First-principles data

Rb9In4As7 in P-1
functional: r2SCAN
theoretical band gap: 0.68 eV

rhombohedral MoSiN4 in R3m
functional: G0W0 with spin-orbit coupling
theoretical band gap: 2.39 eV

LiAlSn3 in P-4m2
functional: HSE06
theoretical band gap: 0.00 eV

tetragonal SrTiN2 in P4/nmm
functional: HSE06
theoretical band gap: 1.99 eV
experiment: band gap = 1.63 eV (polycrystal, optical absorption edge)

cubic Na3BiSe3 in I-43m
functional: r²SCAN+rVV10
theoretical band gap: 1.56 eV

orthorhombic CePd6O8 in Immm
functional: HSE06
theoretical band gap: 0.98 eV

orthorhombic Ba11InSb2As7 in Iba2
functional: r²SCAN+rVV10
theoretical band gap: 1.10 eV

Sn2GeSi in I-42d
functional: r2SCAN
theoretical band gap: 0.31 eV

tetragonal K(BF4)Xe2 in I-4
functional: HSE06
theoretical band gap: 7.79 eV

tetragonal Be2GeO4 in I-42d
functional: HSE06
theoretical band gap: 5.97 eV

tetragonal AgZn2BO4 in I-42m
functional: HSE06
theoretical band gap: 2.08 eV

tetragonal BaMnAsF in P4/nmm
functional: r2SCAN
theoretical band gap: 1.30 eV

MgAl2TiN4 in Pmn21
functional: r2SCAN
theoretical band gap: 3.89 eV

Cu2ZnSiTe4 in I-42m
functional: HSE06+D3
theoretical band gap: 1.17 eV
experiment: band gap = 1.47 eV (stannite, 300 K, direct)

Hg5S4O14 in C2
functional: HSE06
theoretical band gap: 3.40 eV

orthorhombic Sc4TaNb3O16 in Pmm2
functional: DD-RSH-CAM with spin-orbit coupling
theoretical band gap: 5.13 eV